First-principles data

According to HSE06, K2SbI6 (P21/c, #14) has a calculated E_gap of 0.0 eV.
At the r2SCAN level, SnInPd (R-3m, #166) (no spin) shows a calculated E_gap of 0.0 eV.
At the HSE06 level, CuTiO3 (P4/nmm) shows a calculated E_gap of 1.8 eV.
According to HSE06, Y2TlCl7 (Cmmm, #65) has a calculated E_gap of 5.1 eV.
According to r2SCAN, Ti3Fe5O12 (P1, #1) has a calculated E_gap of 0.2 eV.
At the HSE06 level, ZrCoBi (F-43m) shows a calculated E_gap of 1.3 eV.
According to HSE06, BiNaO2 (Pm, #6) has a calculated E_gap of 0.6 eV.
At the r2SCAN level, Hg4Pt (Im-3m, #229) shows a calculated E_gap of 0.0 eV.
According to HSE06, MoCuKS4 (P4/n, #85) has a calculated E_gap of 1.6 eV.
According to evGW0, Ca2SiB2O7 (P-421m) has a calculated E_gap of 9.4 eV.
According to HSE06, Cu2BiI5 (Cm, #8) has a calculated E_gap of 1.7 eV.
At the HSE06 level, Cu2Zn2Al4Te9 (P1) shows a calculated E_gap of 2.3 eV.
At the HSE06 level, Ba2AsI2 (C2/m, #12) shows a calculated E_gap of 1.4 eV.
According to PBE, GeTa2O6 (C2/c) has a calculated E_gap of 2.5 eV.
According to r²SCAN+rVV10, Ta2CuTlS4 (R3m, #160) has a calculated E_gap of 0.0 eV.
According to r2SCAN, CsBiS2 (R-3m) has a calculated E_gap of 1.6 eV. When CsBiS2 (γ) is measured, the band gap is 1.1 eV.
At the an optimally tuned hybrid with spin-orbit coupling level, chalcopyrite InAgS2 shows a calculated E_gap of 1.8 eV. Experiment gives it a band gap of 1.87 eV (300 K).
At the HSE06 level, marcasite-type MnSb2 shows a calculated E_gap of 0.0 eV.
At the r²SCAN+U+rVV10 level, MnCsCl4 (Cmcm, #63) shows a calculated E_gap of 0.0 eV.
At the HSE06 level, Tl4SnTe3 (I4/mcm) shows a calculated E_gap of 0.2 eV.
At the rev-vdW-DF2 level, ZrYN (R-3m, #166) (no spin) shows a calculated E_gap of 0.0 eV.
At the HSE06 level, Ba2CaWO6 (I4/m) shows a calculated E_gap of 4.3 eV. Experiment gives Ba2CaWO6 (I4/m) a band gap of 3.6 eV (powder, diffuse reflectance).
At the HSE06 level, Tl2PbHfSe4 (C2/c) shows a calculated E_gap of 1.1 eV.
At the DD-r²SCANH with spin-orbit coupling level, ZnScInS4 (Imma) shows a calculated E_gap of 2.6 eV.
At the r²SCAN+rVV10 level, Mn6Mg2CaP6 (P-3m1, #164) shows a calculated E_gap of 0.7 eV.
According to HSE06, CsIClF3 (Immm, #71) has a calculated E_gap of 3.6 eV.
At the r²SCAN+rVV10 level, VAg2RbS4 (P2, #3) shows a calculated E_gap of 1.0 eV.
According to r²SCAN+U, Mn2FeCl6 (C2/m) has a calculated E_gap of 3.0 eV.
According to r2SCAN, Ni2CsSe2 (Cmmm, #65) has a calculated E_gap of 0.0 eV. As measured, Ni2CsSe2 (I4/mmm) has a band gap of 0 eV (metallic, no gap).
According to r²SCAN+rVV10, Ru4KP4 (Cmmm, #65) (no spin) has a calculated E_gap of 0.0 eV.
According to r2SCAN, EuMgC2O6 (R-3c, #167) has a calculated E_gap of 1.1 eV.
According to HSE06, SnGaAgSe4 (I-4, #82) has a calculated E_gap of 1.8 eV. In the lab, SnGaAgSe4 (tetragonal) shows a band gap of 1.7 eV.